Simulation summary

We ran HSE06 on CuInC4N4 (P-43m) and found that its theoretical bandgap energy is 4.67 eV.
We ran HSE06 on Sn3Pb2S2Se3 (Imm2) and found that its formation energy per atom is -0.46 eV/atom.
We ran r2SCAN on GaB2Sb3 (P3m1) and found that its theoretical bandgap energy is 0.00 eV.
When Hf2ZrTa3Fe6 (Cmmm) is calculated with PET-OMat-S (machine-learned potential), the bulk modulus is 174 GPa.
When ZrRu2Ge (P4/mmm) is calculated with r2SCAN, the volume per atom is 15.3 Å³ per atom.
When tetraphosphorus triselenide (Pnma) is calculated with GLLB-SC, the theoretical Eg^dir is 2.688 eV.
When CoCu (Pm-3m) is calculated with HSE06, the net spin moment is 1.12 μB/atom.
When ordered Ga0.5Al0.5N (P3m1) is calculated with r2SCAN, the volume per atom is 10.9 Å³ per atom.
When PdAg2Sn4 (R-3m) is calculated with LDA, the DOS within ~0.2 eV of EF is 0.453 states/eV per atom.
When HfZr4Cu (P4/mmm) is calculated with r2SCAN, the density is 7.949 g/cm^3, the ⟨dNN⟩ is 3.012 Å, the a is 3.199 Å, the cell length c is 12.39 Å and the average Cu-site bond length (12 nearest neighbors) is 2.962 Å.
When aluminium monotelluride (Fm-3m) (-1.5% [001] uniaxial strain) is calculated with vdW-DF-C09, the softest optical mode frequency at q = 0 (negative if unstable) is 145.7 cm⁻¹.
We ran N12 on yttrium diboride (Cmcm) and found that its volume per atom is 13.1 Å³ per atom. Experiment gives YB2 (P6/mmm) a volume of 12.12 Å³/atom (diffraction).
When BeCdO2 (I-42d) (pressurized to 3 GPa) is calculated with HSE06, the theoretical Eg^dir is 3.053 eV.
We ran HSE06+BSE on LuScInF7 (Amm2) (remark: doubtful) and found that its lowest direct exciton binding energy is 1.253 eV, its spectral position of the lowest-energy bright exciton is 4.282 eV and its refractive index at 589 nm including excitonic effects is 1.852.
We ran r2SCAN on rock-salt burnt lime (Fm-3m) and found that its density is 3.348 g/cm^3, its ⟨dNN⟩ is 2.405 Å, its a is 4.809 Å and its avg. distance from Ca to its 6 NNs is 2.405 Å. As measured, it has a density of 3.35 g/cm³ (theoretical density) and a = 4.811 Å.
We ran r2SCAN+D3(BJ) on H4SnN2F2 (C2/m) and found that its softest optical mode frequency at q = 0 (negative if unstable) is 122.1 cm⁻¹.